formula	space group	system	functional	result	experiment
monoclinic AuCl3	P21/c	-	vdW-DF-cx	ΔHf -0.38 eV/atom	formation enthalpy -118.4 kJ/mol (298 K)
monoclinic CrP4	C2/c	-	DFT-HSE06	V/N 15.7 Å³ per atom	-
c-Zr3N4	I-43d	-	DFT-PBE	lattice constant a 6.783 Å	a = 6.74 Å (powder)
orthorhombic CdSb	Pbca	-	r²SCAN+rVV10	computed smallest valence-to-conduction band separation at the same k-point 0.59 eV	-
tetragonal AuHf	P4/nmm	-	optB88-vdW	lattice constant a 3.503 Å; c-axis lattice parameter 6.347 Å	a = 3.46 Å (TiCu type (B11))
AlN	-	-	rVV10	elastic modulus C33 363 GPa; elastic modulus C44 113 GPa; elastic modulus C66 127 GPa	C33 398 GPa (wurtzite), C44 120 GPa (wurtzite, 300 K), C66 135 GPa (wurtzite, 300 K)
Ba2YCu3O7	Pmmm	-	rev-vdW-DF2, Reuss's bound, as under hydrostatic pressure	compression modulus 118 GPa	bulk modulus 125 GPa (adiabatic; optimal oxygen content, O7-δ)
fluorite-type TbO2	-	valence configuration includes 4f	r²SCAN+rVV10	lattice constant a 5.249 Å	a = 5.213 Å (fluorite, 298 K)